DFT results

Formula  Symmetry  lab value  Functional  Result
UO3  No. 2  UO3 (P21): band gap 2.17 eV (experimental value quoted from Idriss)  HSE06  computed least direct gap 3.79 eV
CsGaSBr2  Pca21  -  HSE06  computed least direct gap 4.40 eV
ZnNaP  No. 194  -  HSE06  computed least direct gap 1.93 eV
MgLi2F4  No. 65  -  HSE06  computed least direct gap 10.01 eV
Au3AgO6  No. 1  -  HSE06  computed least direct gap 2.18 eV; computed band gap with spin-orbit coupling 1.80 eV
Tl2HgSnTe4  I-42m  -  HSE06  computed least direct gap 0.81 eV
Zn2AsPSe6  P31m  -  HSE06  computed least direct gap 1.49 eV
HfAsI  No. 156  -  HSE06  computed least direct gap 2.64 eV
LiBH4  No. 82  -  r2SCAN  computed least direct gap 7.54 eV
BaSiC  No. 129  -  HSE06  computed least direct gap 2.08 eV
BiTl2NaF6  No. 225  -  HSE06  computed least direct gap 4.99 eV
NaBaLuF6  P312  -  HSE06  computed least direct gap 8.65 eV
Si17N21  C2/m  -  r2SCAN  computed least direct gap 3.37 eV
PdIBr  No. 14  -  HSE06  computed least direct gap 1.61 eV
PbGe2O5  No. 15  -  HSE06  computed least direct gap 3.69 eV
Ge4As2Te7  No. 166  -  HSE06  computed least direct gap 0.43 eV